WIrO₄ (010) in Cmmm (d_slab = 13.4 Å) was studied in DFT-PBEsol, where its density of electronic states g(E) within roughly 0.2 eV on either side of the Fermi level equals 0.355 states/eV per atom.

Sn₂HfGeN₄ in Cm was studied in DFT-PBEsol, where its bulk modulus B equals 95 GPa.

Within DFT-PBE, ordered Si₀.₅Ge₀.₅O₂ (100) in P2₁ (d_slab = 8.8 Å) is found to have an average nearest-neighbour interatomic distance of 1.651 Å, an extent of the slab's atomic coordinates along the surface normal of 6.899 Å and a shortest interatomic distance of 1.593 Å.

Ga₄Bi₃Sb in I4mm was studied in optB86b-vdW, where its density of electronic states g(E) within roughly 0.4 eV on either side of the Fermi level equals 0.348 states/eV per atom.

hexagonal GST124 (101̄1) (d_slab = 7.5 Å) was studied in DFT-PBE, where its surface energy per unit area equals 0.20 J/m².

Within rVV10, HfZrBr₇Cl in P1 (remark: doubtful: it includes the strain energy of another functional's geometry) is found to have a heat of formation of -1.74 eV per atom.

NiAs-type SnCu (101̄0) (d_slab = 3.6 Å) was studied in PBE+D3(BJ), where its work function φ equals 4.33 eV.

Within DFT (r2SCAN), a thin film exposing the (112̄0) face of lithium (~8 Å thick, outermost Li replaced by Y) is found to have a work function φ of 3.17 eV.

Within revPBE, tetragonal rutile vanadium dioxide (001) (d_slab = 5.4 Å) (remark: doubtful: it includes the strain energy of another functional's geometry) is found to have a surface energy per unit area of 0.76 J/m².

Within TPSS, a sheet of Hf2ZrS2Se4 in Cm (2 layers) is found to have an electron affinity (EA) of 5.08 eV.

Within PET-OMAD-S (machine-learned potential), TiSnS₄ in Imma is found to have a Voigt–Reuss–Hill shear modulus of 26.80 GPa, an aggregate Young's modulus Y (VRH) of 66.17 GPa, a VRH Poisson's ratio of 0.234, a longitudinal wave velocity of the polycrystalline aggregate of 4.464 km s⁻¹, an aggregate shear-wave velocity V_S of 2.630 km s⁻¹ and an elastic Debye temperature θ_D of 314.2 K.

Within DFT-PBEsol, a neutral Zn-on-Pb antisite in RuPdZnPb in P4mm (32-atom cell) is found to have a density of electronic states g(E) within roughly 0.4 eV on either side of the Fermi level of 0.501 states/eV per atom.

Neutral Va_Zn in CdZnSnO₄ in Imma (28-atom host supercell) was studied in DFT-PBEsol, where its total spin magnetic moment of the cell equals 1.999 μ_B and its largest single-site spin moment (m_max) equals 0.294 μ_B.

indium bismuthide (100) in P4/nmm (d_slab = 12.4 Å) was studied in DFT-PBE, where its density of electronic states g(E) within roughly 0.2 eV on either side of the Fermi level equals 0.569 states/eV per atom.

Within DFT-PBEsol, O_N (next to 4 Ga) in Ga₂AlN₃ in P3m1 (x_O = 16.7%) is found to have a calculated largest energy gap near the Fermi level of 0.725 eV and a calculated gap between the highest occupied and lowest unoccupied levels of 0.000 eV. In the lab, Ga2AlN3 (alloy, P63mc) shows a band gap of 4.09 eV (film, photoluminescence peak).

RuCuAl4 in I422 was studied in DFT-PBEsol, where its density of electronic states g(E) within roughly 0.2 eV on either side of the Fermi level equals 0.511 states/eV per atom.

Within DFT-PBE, quartz-type germanium dioxide (0001) (d_slab = 11.5 Å) is found to have an E_vac − E_VBM of 8.30 eV.

Within hybrid DFT (HSE06), Mn_Cr in Mo₃CrN₄ in P6̄m2 (on 1 of 4 sublattice sites) (remark: doubtful) is found to have a total spin magnetic moment of the cell of 5.973 μ_B.

Within DFT-PBE, the (010) surface of TiRe in Cmmm (18.2 Å film) is found to have a work function φ of 4.75 eV.

The (010) surface of AlGa2B3N6 in Cm (8.6 Å film) was studied in DFT (r2SCAN), where its average nearest-neighbour interatomic distance equals 1.564 Å, its extent of the slab's atomic coordinates along the surface normal equals 7.902 Å and its shortest interatomic distance equals 1.447 Å.

Within DFT (r2SCAN), the (10-10) surface of hcp Ru in P63/mmc (9.3 Å film) is found to have a surface energy per unit area of 3.24 J/m².

Within PBE+D3(BJ), a sheet of LiO4I in I41/a (2 layers) is found to have a hole eff. mass (directional harmonic avg.) of 2.227 m_0.

Within DFT-PBEsol, hcp lutetium (112̄0) (d_slab = 8.6 Å) is found to have a density of electronic states g(E) within roughly 0.2 eV on either side of the Fermi level of 1.780 states/eV per atom.

SnPb₃Se₂Te₂ (100) in C2/m (d_slab = 7.2 Å) was studied in vdW-DF-C09 (remark: doubtful: the gap is so narrow that the bands may be crossed or inverted), where its calculated direct gap E_g,dir equals 0.110 eV.

Within DFT-PBEsol, ordered PbS₀.₅Se₀.₅ (112̄0) in P3m1 (d_slab = 7.6 Å) is found to have an average nearest-neighbour interatomic distance of 2.724 Å, an extent of the slab's atomic coordinates along the surface normal of 5.092 Å and a shortest interatomic distance of 2.649 Å.

Ga₆P₃Sb₂As in C2 was studied in DFT (r2SCAN), where its heat of formation equals -0.36 eV per atom.

Within DFT-PBE, YInN₂ (110) in P4/mmm (d_slab = 4.8 Å) is found to have a density of electronic states g(E) within roughly 0.2 eV on either side of the Fermi level of 0.097 states/eV per atom.

Within DFT-PBE, AgCoAl (100) in I4mm (d_slab = 4.3 Å) is found to have a work function φ of 3.93 eV.

The (001) surface of CsGaS2-mC16 in C2/c (13.8 Å film) was studied in SCAN, where its E_vac − E_VBM equals 5.48 eV.

HfTaB₄ in Immm was studied in DFT-PBEsol, where its average nearest-neighbor distance around Ta (CN = 12) equals 2.456 Å.

Cs_Rb in Laves phase RbBi₂ (on 1 of 8 sublattice sites) was studied in DFT (r2SCAN), where its ΔE_sub equals -0.01 eV.

Within DFT (LDA), ZnCdHfGeO6 in R3 is found to have an electron band mass of 0.28 m_0.